With MN15, we obtain for Ba4SrO5 [I4/m] a theoretical electronic band gap of 4.95 eV. With MACE-MPA-0 (machine-learned potential), we obtain for TaPt₆Al [P4/mmm, tetragonal] an incompressibility of 256 GPa. Calculations on CaAl₂S₄ [I422, tetragonal] with WC yield a cell volume per atom of 21.2 Å3/atom. Calculations on HfZrPt2S6Se2 [Cm] with HSE06+D3(BJ) yield an incompressibility of 53 GPa. Calculations on Ba₂AgAuAs₂ [P6̄m2, hexagonal] with PBEsol yield a cell volume per atom of 26.6 Å3/atom. With AM05, we obtain for ZnO₂ [Pa3̄, cubic] (-4.5% biaxial strain in (001), no Poisson relaxation) an E_strained − E_unstrained of 51.13 meV per atom and an average in-plane normal stress (+ tensile, − compressive) of -21.32 GPa. As measured, unstrained SrCu2SiS4 (P31) has a smallest direct gap of 3.4 eV (powder, diffuse reflectance). With HSE06, we obtain for SrCu₂SiS₄ [I4̄2m, tetragonal] ((001)-plane biaxial strain: +2.4%) a theoretical direct band gap of 2.379 eV, an E_strained − E_unstrained of 5.228 meV per atom and an average in-plane normal stress (+ tensile, − compressive) of 1.832 GPa. With PBEsol, we obtain for InGaAl₂Sb₄ [I4̄, tetragonal] a lowest zone-center optical phonon frequency (negative if imaginary) of 49.34 cm^-1. Calculations on SiGe₄C [P3m1, trigonal] with GFN1-xTB (tight binding) yield a near-Fermi-level density of states (DOS, window half-width ≈ 0.2 eV) of 0.114 states/eV per atom. With r2SCAN, we obtain for Ta₃Te [Pm3̄n, cubic] (remark: without LO-TO splitting) a highest-frequency Γ mode without LO–TO splitting of 224 cm^-1. Calculations on HfZrZnAg [P4mm, tetragonal] with r2SCAN yield a cell volume per atom of 19.1 Å3/atom. With r2SCAN, we obtain for Mg₅TaO₆ [C2/m, monoclinic] (remark: doubtful: a missing or small moment may come from starting with too little spin, or none) an avg. NN distance at the Ta site (6 neighbors) of 2.224 Å.